We ran DFT-r2SCAN on Ge substituting for P in BaGaP2O8 [C2/m] (1 in 6) and found that its a-axis lattice constant is 8.140 angstrom, its cell parameter along the b axis is 5.204 angstrom, its cell length c is 7.793 angstrom, its ⟨d⟩ from the doped site to its 4 NNs is 1.745 angstrom and its ΔV$_{atom}$/V$_{atom}$ is 1.240 %.
We ran DFT-r2SCAN on La2RuNi3As4 [C222] and found that its a-axis lattice constant is 5.985 angstrom, its cell parameter along the b axis is 5.987 angstrom and its cell length c is 9.677 angstrom.
We ran DFT-r2SCAN on an osmium atom occupying an iron lattice site (OsFe) in TiNbFe$_4$ [F-43m] (1 in 16) (remark: doubtful) and found that its a-axis lattice constant is 6.885 angstrom, its ⟨d⟩ from the doped site to its 6 NNs is 2.493 angstrom and its ΔV$_{atom}$/V$_{atom}$ is 1.247 %.
When an indium atom occupying a tungsten lattice site (InW) in WMo$_3$Se$_7$Te [P3m1] (1 in 4) is calculated with r²SCAN+D3(BJ), the a-axis lattice constant is 3.367 angstrom, the cell length c is 26.18 angstrom, the ⟨d⟩ from the doped site to its 6 NNs is 2.649 angstrom and the ΔV$_{atom}$/V$_{atom}$ is 1.788 %.
When an indium atom occupying a cadmium lattice site (InCd) in CdHg$_3$Se$_4$ [I-42m] (1 in 4) is calculated with DFT-r2SCAN, the a-axis lattice constant is 6.207 angstrom, the cell length c is 12.34 angstrom, the ⟨d⟩ from the doped site to its 4 NNs is 2.636 angstrom and the ΔV$_{atom}$/V$_{atom}$ is 0.964 %.
When CaZn$_2$O$_3$ [Immm] is calculated with DFT-HSE06, the a-axis lattice constant is 3.174 angstrom, the cell parameter along the b axis is 4.260 angstrom, the cell length c is 10.34 angstrom, the theoretical density is 5.197 g/cm3, the mean NN distance is 2.071 angstrom and the mean bond length at the Ca site for 8-fold coordination is 2.580 angstrom.
When Sb substituting for Bi in BiTlF6 [R-3] (1 in 4) is calculated with DFT-r2SCAN, the a-axis lattice constant is 5.413 angstrom, the cell length c is 16.03 angstrom, the ⟨d⟩ from the doped site to its 6 NNs is 2.168 angstrom and the ΔV$_{atom}$/V$_{atom}$ is -0.326 %.
We ran r²SCAN+D3(BJ) on Hf$_4$S$_5$Te$_3$ [Pm] and found that its a-axis lattice constant is 6.473 angstrom, its cell parameter along the b axis is 3.759 angstrom and its cell length c is 12.80 angstrom.
When an iron atom occupying a tantalum lattice site (FeTa) in cubic tantalum monocarbide (1 in 16) is calculated with DFT-r2SCAN, the a-axis lattice constant is 4.455 angstrom, the ⟨d⟩ from the doped site to its 6 NNs is 2.229 angstrom and the ΔV$_{atom}$/V$_{atom}$ is -0.473 %.
We ran DFT-r2SCAN on UWC$_2$ [Pnma] and found that its a-axis lattice constant is 5.628 angstrom, its cell parameter along the b axis is 3.224 angstrom and its cell length c is 11.02 angstrom. Measurements on it find a = 5.629, b = 3.251, c = 10.974 Å (on the paper's own axes).
When Sr$_2$IrNi [R3m] is calculated with DFT-r2SCAN, the a-axis lattice constant is 4.179 angstrom and the cell length c is 24.36 angstrom.
We ran DFT-r2SCAN on an iron atom occupying an indium lattice site (FeIn) in fluorite-type PtIn$_2$ (1 in 16) and found that its a-axis lattice constant is 6.374 angstrom, its ⟨d⟩ from the doped site to its 4 NNs is 2.668 angstrom and its ΔV$_{atom}$/V$_{atom}$ is -1.390 %.